crystal & symmetry & system & functional & calculated band gap [eV] & experiment \\
\hline
PtRu₂ & #155 & - & WC & 0.0 & - \\
stannite CdCu₂SiTe₄ & - & - & HSE06 & 1.2 & - \\
AlBP₂ & #156 & +2% biaxial strain in the (0001) plane & PBEsol & 0.5 & - \\
In₃P₂As & #44 & - & GW (G0W0 from PBE) & 1.0 & - \\
Sn₃S₄Se₂ & - & ultrathin sheet, +0.75% uniaxial strain in its plane, at right angles to a shortest lattice vector & PBE+D3(BJ) & 1.0 & - \\
CuPt-ordered Ga₂PAs & - & +2% uniaxial strain along [11-20] & PBE & 0.6 & unstrained Ga2PAs (alloy, F-43m): band gap = 2.0 eV (300 K) \\
WN₂ & #227 & +4.5% uniaxial strain along [001] & HSE06@PBE & 1.5 & - \\
SnAlAu₂ & #187 & -2.25% uniaxial strain along [0001] & revPBE & 0.0 & - \\
SnHfSe₄ & - & ultrathin sheet & vdW-DF2 & 0.0 & - \\
Hf₂BiKO₆ & #123 & - & PBEsol & 2.1 & - \\
WS₃ & #221 & -1.2% biaxial strain in the (111) plane & rev-vdW-DF2 & 0.0 & - \\
HfZr3N4 & P-3m1 & P-3m1 order with 25% unlike pairs & WC & 0.0 & - \\
AlGe₂TaO₆ & #225 & - & PBE & 2.0 & - \\
SnGeSeTe & #123 & - & WC & 0.0 & - \\
Al4InN5 & Immm & - & PBEsol & 3.1 & Al0.8In0.2N (alloy, P63mc): band gap = 4.44 eV (film, in the basal plane, 300 K, spectroscopic ellipsometry) \\
TaHfSiGe & #25 & - & PBEsol & 0.0 & - \\